{"formula": "HfPtSi", "sg": "F4̄3m", "case": "pressure: 16 GPa", "xc": "GW (G₀W₀@PBE)", "computed bandgap energy [eV]": 1.84}
{"formula": "HfSi₅C₆", "sg": "P3m1", "xc": "GW (G₀W₀@PBE)", "computed bandgap energy [eV]": 1.65}
{"formula": "InAlPAs", "sg": "R3m", "case": "+2% biaxial strain in the (0001) plane", "xc": "DFT (PBEsol)", "computed bandgap energy [eV]": 0.71}
{"formula": "SnCdTe₂", "sg": "R3m", "case": "shear strain of +3% between the [11̄00] and [112̄0] directions", "xc": "HSE06@PBE", "remark": "doubtful: the step to a band edge, which was taken from another method's bands, may not hold here", "computed bandgap energy [eV]": 0.28}
{"formula": "half-Heusler titanium cobalt antimonide", "case": "-2% (111) biaxial strain", "xc": "DFT (PBEsol)", "computed bandgap energy [eV]": 1.02}
{"formula": "Ga₄PAs₃", "sg": "Amm2", "xc": "HSE06@PBE", "computed bandgap energy [eV]": 1.20, "experiment": "Ga4PAs3 (alloy, F-43m): band gap 1.72 eV (film, photoluminescence)"}
{"formula": "InGa₃Sb₄", "sg": "P3m1", "xc": "r2SCAN meta-GGA", "computed bandgap energy [eV]": 0.00, "experiment": "Ga0.75In0.25Sb (alloy, F-43m): band gap 0.5 eV (polycrystal, 300 K, electrical and optical)"}
{"formula": "TiSiO₄ (titanium orthosilicate)", "sg": "P2₁/c", "xc": "LAK", "computed bandgap energy [eV]": 2.06}
{"formula": "ScLuBiAlO₆", "sg": "R3", "xc": "DFT (PBE)", "computed bandgap energy [eV]": 2.67}
{"formula": "MgSb₂O₆ (magnesium antimonate)", "sg": "P4₂/mnm", "case": "-1.5% (001) biaxial strain", "xc": "revPBE+D3(BJ)", "computed bandgap energy [eV]": 1.30, "experiment": "unstrained MgSb2O6 (P42/mnm): optical gap 4.3 eV (powder, optical)"}
{"formula": "CsCl-type CsAu", "sg": "Pm-3m", "case": "at 4 GPa", "xc": "HSE06@PBE", "computed bandgap energy [eV]": 0.85, "experiment": "CsAu (Pm-3m) at ambient pressure: band gap 2.5 eV"}
{"formula": "Sr3PBi", "sg": "P-6m2", "xc": "HSE06@PBE", "computed bandgap energy [eV]": 0.54}
{"formula": "Ni₂CoSn", "sg": "Fm3̄m", "xc": "PW91", "computed bandgap energy [eV]": 0.00}
{"formula": "In₃PAs₂", "sg": "P3m1", "xc": "HSEsol", "computed bandgap energy [eV]": 0.50, "experiment": "In3PAs2 (alloy, F-43m): band gap 0.7 eV (0 K, transmission edge and photoluminescence)"}
{"formula": "Mg4SeTe3", "sg": "P3m1", "case": "+1% biaxial strain in the (0001) plane", "xc": "GW (G₀W₀@PBE)", "computed bandgap energy [eV]": 3.16}
{"formula": "villiaumite (sodium fluoride)", "case": "pressure: 8 GPa", "xc": "GW (G₀W₀@PBE)", "computed bandgap energy [eV]": 11.71, "experiment": "NaF (Fm-3m) at ambient pressure: band gap 11.5 eV"}
{"formula": "NaBaNbBiO₆", "sg": "F4̄3m", "case": "pressure: 8 GPa", "xc": "r2SCAN meta-GGA", "computed bandgap energy [eV]": 0.00}
{"formula": "NaInS₂", "sg": "R3̄m", "case": "+2.4% (0001) biaxial strain", "xc": "GW (G₀W₀@PBE)", "computed bandgap energy [eV]": 2.64, "experiment": "unstrained NaInS2 (R-3m): band gap 2.3 eV"}
{"formula": "Ga₂Al₂SbAs₃", "sg": "Amm2", "case": "uniaxial [010] strain of +1.5%, laterally clamped", "xc": "HSE06 hybrid DFT", "computed bandgap energy [eV]": 1.08}
{"formula": "beta-indium(III) iodide", "case": "+3% biaxial strain parallel to (001), zero out-of-plane strain", "xc": "HSE06@PBE", "computed bandgap energy [eV]": 3.13, "experiment": "InI3 (P21/c): optical gap 2.71 eV (from a Tauc plot for indirect transitions, at an unstated temperature, by diffuse reflectance, on a powder)"}
{"formula": "Ag₂Se (silver selenide)", "sg": "Pn3̄m", "xc": "HSE06 hybrid DFT", "computed bandgap energy [eV]": 2.67, "experiment": "Ag2Se (P212121): band gap 0.2 eV (polycrystal)"}
{"formula": "PbCd₄SeTe₄", "sg": "R3m", "xc": "HSE06 hybrid DFT", "computed bandgap energy [eV]": 1.41}
{"formula": "Li₇NbO₆", "sg": "R3", "case": "-2% (0001) biaxial strain", "xc": "HSE06@PBE", "computed bandgap energy [eV]": 5.88}
{"formula": "LaAlO3", "sg": "P3m1", "xc": "DFT (PBEsol)", "computed bandgap energy [eV]": 2.20, "experiment": "LaAlO3 (perovskite): band gap 5.6 eV (d-state bandgap)"}
{"formula": "HfZrO₄ (HZO)", "sg": "I4̄m2", "xc": "r2SCAN meta-GGA", "computed bandgap energy [eV]": 4.66}
{"formula": "PtIr₃Si₄", "sg": "P4mm", "case": "constrained to the PtNi₃Si₄ lattice", "xc": "DFT (PBEsol)", "computed bandgap energy [eV]": 0.00}
{"formula": "CsCl-type CsI", "sg": "Pm-3m", "xc": "GW (G₀W₀@LDA)", "computed bandgap energy [eV]": 5.48, "experiment": "band gap 6.3 eV (B2 (CsCl-type))"}
{"formula": "TiMoS₄", "sg": "P6̄m2", "case": "pressure: 6 GPa", "xc": "r²SCAN+rVV10", "computed bandgap energy [eV]": 0.00}
{"formula": "SiC₇", "sg": "P4̄3m", "xc": "HSE06 hybrid DFT", "computed bandgap energy [eV]": 4.13}
{"formula": "SnSiO₄", "sg": "C222₁", "case": "+1% (001) biaxial strain", "xc": "HSE06@PBE", "computed bandgap energy [eV]": 4.87}
{"formula": "K₂PdC₂", "sg": "P3̄m1", "case": "-2.25% (101̄0) biaxial strain", "xc": "GW (G₀W₀@PBE)", "computed bandgap energy [eV]": 1.79, "experiment": "K2PdC2 (P-3m1): optical gap 2.55 eV (at the absorption edge's inflection point, at an unstated temperature, by diffuse reflectance, on a powder)"}
{"formula": "CaCd₂P₂", "sg": "P3̄m1", "case": "uniaxially strained by +0.8% along [112̄0]", "xc": "rSCAN", "computed bandgap energy [eV]": 1.23, "experiment": "unstrained CaCd2P2 (P-3m1): band gap 1.58 eV (powder, photoluminescence)"}